Calculations on NaGeAs (space group P3m1, No. 156) with PBEsol yield a bulk modulus K of 37 GPa. Calculations on the magnesium tungsten sulfide MgWS4 (space group P2/c, No. 13) with HSE06 yield a mean atomic volume of 20.4 Å^3/atom. Calculations on SrAg2Ga (space group R-3m) (-1.6% uniaxial strain along [1-100]) with SevenNet-0 (machine-learned potential) yield a min. optical phonon freq. at Γ (imag. as negative) of 56.27 1/cm. With PET-OMAD-S+D3(BJ) (machine-learned potential), we obtain for Zn3S2Se (space group P3m1) (-1.5% biaxial strain in the (0001) plane) a mean atomic volume of 19.3 Å^3/atom. With r2SCAN+SOC, we obtain for Mo6RhAl intermetallic (space group Pm-3, No. 200) (remark: doubtful: the average over energy may be far from the value at the Fermi level itself, and can even change the other way) a density of states within about 0.2 eV of the Fermi energy of 0.958 states/eV per atom. With r2SCAN, we obtain for Ca3PBr3 (space group Pm-3m, No. 221) (in the unit cell of Ca3AsBr3) a mean nearest-neighbour distance of 2.964 Å and an average distance from the P site to its 6 nearest neighbors of 2.964 Å. With PET-OMat-S (machine-learned potential), we obtain for BaAuSn (space group Imm2) a formation energy from the elements of -0.73 eV per atom. With PBEsol, we obtain for the zinc tin lead antimonide Zn2SnPbSb4 (space group I-4, No. 82) (at 1.5 GPa) (remark: without LO-TO splitting) a highest phonon wavenumber at q = 0 (without LO–TO splitting) of 213 1/cm. With SevenNet-0 (machine-learned potential), we obtain for K2MgGeSe4 (space group I-42m, No. 121) ((110) in-plane biaxial strain of +3.6%, no out-of-plane cell relaxation) a strain energy E_s of 10.40 meV per atom and an average in-plane normal stress (+ tensile, − compressive) of 1.514 GPa. Calculations on HfZrMn4 (space group F-43m) (-1% uniaxial strain along [110]) with PET-OMat-S (machine-learned potential) yield a strain energy E_s of 0.395 meV per atom and a uniaxial stress σ (positive in tension) of -0.848 GPa. With r2SCAN+D3(BJ), we obtain for the calcium aluminum tin hydride CaAlSnH (space group P3m1, No. 156) a calculated smallest direct gap of 1.475 eV. Calculations on FeCuP (space group P4/nmm) with r2SCAN yield a crystal density of 7.005 g/cm^3, a mean nearest-neighbour distance of 2.219 Å, a unit cell dimension a of 3.620 Å, a c-axis length of 5.439 Å and an average first-shell bond length around the Cu site of 2.255 Å. With PBEsol, we obtain for Ga2NP (space group Pmn2_1, No. 31) a min. optical phonon freq. at Γ (imag. as negative) of 64.65 1/cm. With PBEsol, we obtain for ordered MgS0.5Te0.5 (space group R3m, No. 160) (sheared by +1.5% between the [1-100] and [0001] axes) a static ε_r of 7.8. With r2SCAN, we obtain for KAsF6 (space group R-3, No. 148) (+3% uniaxial deformation along [0001]) a unit cell dimension a of 7.266 Å, a c-axis length of 7.384 Å, a crystal density of 3.364 g/cm^3, a mean nearest-neighbour distance of 1.878 Å, a distance from fluorine to the closest atom in its first coordination shell of 1.741 Å and a distance from fluorine to the furthest atom in its first coordination sphere of 1.741 Å. In experiments on unstrained KAsF6 (R-3), a = 7.348, c = 7.274 Å (291 K, diffraction). With r2SCAN, we obtain for ordered Mg0.5Cd0.5S (space group P-4m2, No. 115) (ε_biax = -3.6% in the (001) plane) a strain perpendicular to the (001) plane of 5.052 %. Calculations on the lead magnesium sulfide PbMgS2 (space group C2/m, No. 12) with r2SCAN+rVV10 yield a crystal density of 5.636 g/cm^3, a mean nearest-neighbour distance of 2.727 Å, a unit cell dimension a of 6.766 Å, a b-axis lattice constant of 3.907 Å, a c-axis length of 6.965 Å and a lattice angle β of the conventional cell of 108.9 degrees. Calculations on InGaAsBi (space group P3m1, No. 156) (in the unit cell of InGaPBi) with r2SCAN yield a mean nearest-neighbour distance of 2.543 Å and an average distance from the As site to its 4 nearest neighbors of 2.582 Å. Calculations on MgSm2Y intermetallic (space group P4mm, No. 99) with HSE06 yield a C13 of 13.51 GPa, a C33 of 33.45 GPa, a C44 of 19.49 GPa, a highest spin moment of any atom of 6.349 μB, a Poisson's ratio ν_H in the Hill approximation of 0.190 and a speed of sound (longitudinal, polycrystalline) of 2.960 km s⁻¹. With r2SCAN, we obtain for HfZr2 intermetallic (space group P-62m, No. 189) a unit cell dimension a of 5.594 Å, a c-axis length of 5.119 Å, a crystal density of 8.641 g/cm^3 and a mean nearest-neighbour distance of 3.164 Å. With HSE06, we obtain for YPt2Cu intermetallic (space group P4/mmm, No. 123) a bulk modulus K of 149 GPa. With r2SCAN, we obtain for the indium sulfide In2S (space group Cmcm, No. 63) (ε_biax = -1.5% in the (001) plane) a distance from sulfur to the furthest atom in its first coordination sphere of 2.988 Å and a strain perpendicular to the (001) plane of 0.290 %. With HSE06+D3, we obtain for TeSe2 (space group C2, No. 5) a calculated smallest direct gap of 1.799 eV. Calculations on KZnSb (space group P-6m2) with WC yield a mean atomic volume of 31.0 Å^3/atom. Measurements on KZnSb (P63/mmc) find a volume of 31.24 Å³/atom (diffraction).